DFT results

Formula  Space group  System  observed  Method  Remark  Work function [eV]
Re2B  I4/mcm  (101) surface, 8.7 Å film  -  WC  -  4.53
Pt<sub>3</sub>SSe<sub>2</sub>Te<sub>3</sub>  P3m1, trigonal  nanosheet, 2 layers  -  PBE+D3(BJ)  doubtful  5.00
CuSnO<sub>2</sub>  P4mm, tetragonal  nanosheet, 2 layers  -  rev-vdW-DF2  doubtful  5.42
AuBr  -  point defect Se<sub>Br</sub> in a sheet, 1 in 18  -  LDA  -  5.11
Mg3Lu  Pm-3m  (111) surface, 13.0 Å film  -  LDA  -  3.71
RhPb<sub>2</sub>  I4/mcm, tetragonal  (101) surface plane, 11.0 Å film  -  PBEsol  -  4.10
ScSbSeTe2  R3m  sheet, 3 layers  -  LDA  doubtful  5.92
BaCu<sub>2</sub>As<sub>2</sub>  -  thin (101)-oriented layer, about 8 Å thick (on the ordered crystal's own axes), with P for the outermost As  -  PBEsol  -  4.36
Hf<sub>2</sub>S<sub>2</sub>SeTe  Pm, monoclinic  nanosheet, 2 layers  -  rev-vdW-DF2  doubtful  5.12
VGe2Sb  R3m  (11-20) surface, 5.5 Å film  -  r2SCAN  -  4.25
In2GaTe2Se  P3m1  (11-20) surface, 6.3 Å film  -  revPBE  -  4.33
ZrTe<sub>2</sub>  P-3m1, trigonal  nanosheet, 2 layers  -  PBE+D3(BJ)  -  4.88
GaAl  R-3m, rhombohedral  (10-10) surface plane, 10.1 Å film  -  optB86b-vdW  -  4.23
RuIr  P-6m2  (11-20) surface, 4.1 Å film  -  PBE  -  4.87
LiAg3  I4/mmm  (100) surface, 3.9 Å film  -  PBE+D4  -  4.04
GeSb<sub>2</sub>Te<sub>4</sub>  -  neutral point defect V<sub>Sb</sub> (site 1 of 2) in a sheet, 28-atom cell  -  PBEsol  doubtful  5.13
MoCo<sub>2</sub>B<sub>4</sub>  Immm, orthorhombic  (001) surface plane, 6.2 Å film  -  PBEsol  -  5.16
RuRh  R-3m, rhombohedral  (11-20) surface plane, 8.0 Å film  -  PBE  -  4.14
bcc Mo  -  (110) surface plane, 11.1 Å film  work function = 4.95 eV ((110) face)  PBEsol  -  4.62
ε-FeSi  P2<sub>1</sub>3, cubic  (001) surface plane, 6.7 Å film  -  PBE  doubtful  4.58
GeBi<sub>2</sub>Te<sub>4</sub>  -  neutral point defect Bi<sub>Te</sub> (next to 3 Ge) in a sheet, under +1% of biaxial strain in its plane, 28-atom cell  -  vdW-DF-C09  doubtful  4.84
fcc Cu  -  (111) surface plane, 6.2 Å film  work function = 4.9 eV (single crystal, (111) face, photoemission)  PBE  -  4.73
B20 PtAl  -  (110) surface plane, 6.9 Å film  -  r2SCAN  -  4.62
B1 InN  -  (001) surface plane, 14.1 Å film  -  PW91  -  4.35